Calculated properties

Crystal & Symmetry & Theory & Theoretical electronic band gap [eV] & lab value \\
\hline
rhombohedral KNbO$_{3}$ & R3, #146 & DD-r2SCANH with spin-orbit coupling & 5.70 & - \\
AgSiP & R3m & DFT-HSE06 & 1.37 & - \\
hexagonal KLiSe & P6$_{3}$/mmc, #194 & r2SCAN+rVV10 & 3.02 & - \\
hexagonal CuScTe$_{2}$ & P6$_{3}$mc, #186 & DFT-HSE06 & 0.88 & - \\
hexagonal CaHCl & P6$_{3}$/mmc, #194 & DFT-HSE06 & 4.90 & - \\
monoclinic Rb$_{4}$HfBi$_{2}$S & Pm, #6 & r2SCAN+rVV10 & 0.17 & - \\
cubic Li$_{2}$CdGe & F$\bar{4}$3m, #216 & DFT-r2SCAN & 0.05 & - \\
Cu2SO4 & P-421c & r2SCAN+D4 & 1.93 & - \\
PbSnS2 & Pmc21 & HSE06 with spin-orbit coupling & 0.00 & PbSnS2 (Pnma): optical gap = 1.05 eV \\
tetragonal Ba$_{4}$(O$_{2}$)Br$_{6}$ & P4$_{2}$/nmc, #137 & r2SCAN+rVV10 & 4.04 & - \\
NaTl2ScBr6 & Fm-3m & DFT-HSE06 & 4.34 & - \\
orthorhombic MgIn$_{2}$O$_{4}$ & Imma, #74 & DFT-HSE06 & 3.01 & - \\
rhombohedral HfNb$_{4}$SnC$_{4}$ & R3m, #160 & DFT-r2SCAN & 0.00 & - \\
PdSbTe & P213 & DFT-PBEsol & 0.00 & PdSbTe (cobaltite type): band gap = 0 eV (a metal, no gap) \\
BiTaO4 & C2/c & DFT-HSE06 & 4.10 & BiTaO4 (P-1): band gap = 2.77 eV (powder, UV-visible diffuse reflectance) \\
orthorhombic BaHgO$_{2}$ & Pnnm, #58 & DFT-HSE06 & 3.96 & - \\
cubic Cs$_{2}$AgRhF$_{6}$ & Fm$\bar{3}$m, #225 & DD-r2SCANH with spin-orbit coupling & 5.57 & - \\
monoclinic TlCuO & P2$_{1}$/m, #11 & DFT-r2SCAN & 0.00 & - \\
tetragonal ScGa$_{3}$Al$_{2}$ & P4/mmm, #123 & DFT-r2SCAN & 0.00 & - \\
hexagonal LiCdAl$_{3}$As$_{4}$ & P6$_{3}$mc, #186 & HSE06+D3 & 2.05 & - \\
monoclinic K$_{2}$Zr$_{3}$O$_{7}$ & P2$_{1}$/m, #11 & DFT-HSE06 & 5.99 & - \\
monoclinic MoO$_{3}$ & Cc, #9 & DFT-r2SCAN & 2.60 & MoO3 (Pnma): optical gap = 3.05 eV \\
cubic La$_{3}$CdO & Pm$\bar{3}$m, #221 & DFT-r2SCAN & 0.00 & - \\
Ba2HfNbN4 & P4mm & DFT-r2SCAN & 0.00 & - \\